BaCu3O4 in Cmmm, Fe substituting for Cu (site 2 of 2), 1 in 12 by DFT (PBEsol) → DOS within ~0.4 eV of EF 0.325 states/eV per atom, near-EF spin polarization -5.37 %, total spin moment per cell 4.596 Bohr magnetons, maximum spin magnetic moment on a single atom 2.424 Bohr magnetons
AlMnSi in I4mm, No. 107 by rVV10 (remark: doubtful) → me* 1.00 m0
Al3CuIr3 in Cm, No. 8 by DFT (PBEsol) → DOS within ~0.4 eV of EF 0.568 states/eV per atom
In3Ga4P6As in Imm2, S substituting for P (site 3 of 6), 1 in 12 by r2SCAN+rVV10 → computed largest eigenvalue gap in the neighborhood of the Fermi level 1.081 eV, computed HOMO-LUMO gap 0.000 eV
LaCoPO (lanthanum cobalt phosphide oxide) in P4/nmm, No. 129 by HSE12s → maximum spin magnetic moment on a single atom 0.876 Bohr magnetons; vs experimental value: ordered moment = 0.295 μB (powder, for Co, dc magnetisation in the ferromagnetic phase)
TiV2Ag2S6 in C2/m, No. 12, (110) surface plane, 9.5 Å thin film by PET-MAD-S 1.6 (machine-learned potential) (remark: doubtful: the cell, or its vacuum, may be too small for this result) → γ_surf 0.42 J m⁻²
Hg5SeTe4 in I-4, No. 82, point defect Au_Hg (next to 4 Te), site fraction 1/15 by DFT (PBEsol) → substitution energy E_sub 0.61 eV
Ru6Pt in R-3m, (11-20) surface, 4.0 Å film by DFT (r2SCAN) → mean nearest-neighbour distance 2.493 Å, slab thickness between the outermost nuclei 2.692 Å, closest atom–atom distance 2.414 Å
AgIn8 in I4/mmm by DFT (r2SCAN) → unit-cell parameter a 9.917 Å, c lattice constant 4.557 Å, ρ 7.606 g cm⁻³, mean nearest-neighbour distance 3.200 Å, closest atom–atom distance 3.169 Å
ScYSe2 in P4/mmm, No. 123, point defect P_Se (next to 2 Sc and 4 Y), site fraction 1/16 by r2SCAN+SOC (remark: doubtful: it includes the strain energy of another functional's geometry) → substitution energy E_sub -0.39 eV
InGa2AlP4 in P3m1, (11-20) surface, 9.8 Å film by DFT (PBEsol) → computed direct band gap 1.648 eV
NbHf2Te6 in C2/m, No. 12, two-dimensional structure, layer number N = 1 by DFT (r2SCAN) → WF 4.75 eV
AlPd3Sc2 in P-3m1, No. 164, (10-10) surface plane, 11.7 Å thin film by HSEsol (remark: doubtful: it includes the strain energy of another functional's geometry) → γ_surf 1.64 J m⁻²
Pt8Ag in P-31m, (0001) surface, 13.6 Å film by hybrid DFT (HSE06) → WF 5.81 eV
InAuMg2 in P4/mmm, No. 123, point defect Cu_Mg, site fraction 1/16 by r2SCAN+SOC → DOS within ~0.4 eV of EF 0.316 states/eV per atom
LaI2 (lanthanum diiodide) in Cm, No. 8, point defect V_I^{0} (site 1 of 2), supercell of 36 atoms by HSE06+D3(BJ) → DOS within ~0.4 eV of EF 0.743 states/eV per atom
Zn7CdSe2Te6 in Pmm2, No. 25, point defect V_Zn^{0} (site 2 of 5), 32-atom supercell, elemental reference states by DFT (r2SCAN) → E_form 2.57 eV
wurtzite zinc(II) sulfide, point defect Cr_Zn, 12.5% Cr-doped by MS1 → computed largest eigenvalue gap in the neighborhood of the Fermi level 0.675 eV, computed HOMO-LUMO gap 0.255 eV; vs experimental value: undoped ZnS (2H, P63mc): band gap = 3.91 eV (2 K, gap at Gamma)
TiBa2S3Se in Immm, No. 71 by PET-OMat-S (machine-learned potential) (remark: without LO-TO splitting) → maximum zone-center phonon frequency (no LO-TO splitting) 279 cm^-1
K2Li4AsSb in Pmm2, Si substituting for Sb, 1 in 4 by DFT (PBEsol) (remark: doubtful: the moment doesn't fit the electron count, so bands are partly filled on this k-mesh) → computed largest eigenvalue gap in the neighborhood of the Fermi level 0.345 eV, computed HOMO-LUMO gap 0.000 eV
Al3Pd4Ti in R-3m, No. 166 by MACE-MPA-0 (machine-learned potential) → lowest zone-centre optic mode frequency (negative when imaginary) 67.88 cm^-1
Y3RuAl3Sn2 in P-62m, (10-10) surface, 6.2 Å film by r2SCAN+SOC → DOS within ~0.2 eV of EF 0.780 states/eV per atom
Ca2SCl2 in R-3m, No. 166, point defect O_S, site fraction 1/7 by r2SCAN+D3(BJ) → unit-cell parameter a 3.995 Å, c lattice constant 27.01 Å, mean dopant-site bond length (CN = 6) 2.623 Å, change in average atomic volume -2.646 %
Cu2SnS3 (dicopper tin trisulfide) in Cmc21, No. 36, (100) surface plane, 11.4 Å thin film by MS1 → computed direct band gap 0.454 eV